First-principles data

Calculations on Ba2SeH2 (space group P-3m1) (at 8 GPa) with r2SCAN (remark: without LO-TO splitting) yield a highest optical phonon frequency at Γ of 881 1/cm.
With r2SCAN+rVV10, we obtain for S5 Se1 W2 Zr1 (space group Cm) (remark: without LO-TO splitting) a highest optical phonon frequency at Γ of 429 1/cm.
Calculations on Au1 Ca4 (space group Pm-3m) with PBEsol (remark: without LO-TO splitting) yield a highest optical phonon frequency at Γ of 220 1/cm.
Calculations on ScKTe2 (space group P-3m1) with PBEsol (remark: without LO-TO splitting) yield a highest optical phonon frequency at Γ of 246 1/cm.
Calculations on Cd1 Hg1 S4 Zn2 (space group R3m) with LDA (remark: without LO-TO splitting) yield a highest optical phonon frequency at Γ of 347 1/cm.
With LDA, we obtain for Cu1 Se1 Tl1 (space group P4/nmm) (remark: without LO-TO splitting) a highest optical phonon frequency at Γ of 172 1/cm.
With PET-OMAD-S (machine-learned potential), we obtain for AgAlO2 (space group I-42d) (remark: without LO-TO splitting) a highest optical phonon frequency at Γ of 792 1/cm. In experiments on AgAlO2 (3-layer polytype, R-3m), the highest zone-centre phonon is 711 cm⁻¹ (powder, Raman).
With PBEsol, we obtain for Au1 V5 (space group Cmmm) (remark: without LO-TO splitting) a highest optical phonon frequency at Γ of 292 1/cm.